Computed values

Formula & Symmetry & System & Method & Remark & Result & observed \\
\hline
Sb$_{2}$Se$_{3}$ & Pnma & +1% biaxial strain in the (100) plane & PBE+D3(BJ) & doubtful & electron effective mass 0.49 m_e & unstrained Sb2Se3 (Pnma): electron mass = 2.2 m_e \\
ScYO$_{3}$ (scandium yttrium oxide) & P6$_{3}$/mmc & on the lattice of ScInO3 & r²SCAN+rVV10 & - & calculated band gap 3.8 eV & ScYO3 (phase not stated): band gap = 5.8 eV (film, co-sputtered on Ge) \\
AgScV$_{2}$O$_{6}$ (silver scandium vanadium oxide) & P4/mmm & - & DFT (PBE) & doubtful & magnetic moment 0.2 μB/atom & - \\
CdMnTe$_{2}$ (cadmium manganese telluride) & Pmmm & +1.2% shear strain between [010] and [100] & CHGNet 0.3.0 (machine-learned potential) & - & energy relative to the unstrained cell 0.123 meV/atom; shear stress 0.118 GPa & - \\
Ba2RuSnO6 & P4/mmm & - & revTPSS & not the ground state; doubtful & spin polarisation near the Fermi level -62.46 % & - \\
GeO$_{2}$ & I4$_{1}$/amd & - & HSE06 hybrid DFT & - & calculated smallest direct gap 4.398 eV & GeO2 (rutile, P42/mnm): band gap = 4.68 eV (10 K, optical absorption) \\
L12 Ni$_{3}$Ge & - & - & PBE+rVV10L & doubtful & density of states within about 0.2 eV of the Fermi level 0.473 states/eV per atom & - \\
K$_{2}$Ge$_{2}$CS & P3m1 & on the lattice of K2Sn2CS & DFT (PBE) & - & calculated band gap 0.0 eV & - \\